Crystal, Space group, System, Method, Remark, Result, experiment
ZrO2, Pca21, "N substituting for O (3-fold site), 6.25% N", HSE06@PBE, doubtful, calculated widest band gap in the vicinity of the Fermi level 2.619 eV, undoped ZrO2 (phase not stated): band gap = 5.6 eV (nominal reported gap)
trigonal ordered Mg₀.₅Cd₀.₅Se, P3m1, "neutral selenium-on-magnesium antisite defect (Se(Mg)), cell size N_atoms = 36", HSE06 hybrid DFT, -, calculated widest band gap in the vicinity of the Fermi level 1.994 eV; calculated highest occupied to lowest unoccupied eigenvalue gap 1.994 eV, -
MgZnO2, Cmmm, "neutral Mg vacancy, 32-atom cell", DFT (PBE), -, calculated widest band gap in the vicinity of the Fermi level 1.947 eV; calculated highest occupied to lowest unoccupied eigenvalue gap 0.000 eV, "MgZnO2 (alloy, P63mc): band gap = 4.5 eV (film)"
orthorhombic PbTiO₃ (lead titanium oxide), Pmm2, +0.75% biaxial strain in the (100) plane, DFT (PBE), -, calculated widest band gap in the vicinity of the Fermi level 1.705 eV; calculated highest occupied to lowest unoccupied eigenvalue gap 1.705 eV, -
W2SSe3, P3m1, -, r2SCAN+rVV10, -, calculated widest band gap in the vicinity of the Fermi level 1.069 eV; calculated highest occupied to lowest unoccupied eigenvalue gap 1.069 eV, -
rhombohedral ordered AlP₀.₂As₀.₈, R3m, "neutral phosphorus vacancy (V(P)), cell size N_atoms = 40", HSE06 hybrid DFT, -, calculated widest band gap in the vicinity of the Fermi level 0.469 eV; calculated highest occupied to lowest unoccupied eigenvalue gap 0.000 eV, -
orthorhombic LiLaTi₂O₆ (lithium lanthanum titanium oxide), Pmm2, -, HSE06+D3(BJ), -, calculated widest band gap in the vicinity of the Fermi level 3.734 eV; calculated highest occupied to lowest unoccupied eigenvalue gap 3.734 eV, -
SiGe5N8, Pm, -, PBE0@PBE, -, calculated widest band gap in the vicinity of the Fermi level 4.540 eV; calculated highest occupied to lowest unoccupied eigenvalue gap 4.540 eV, -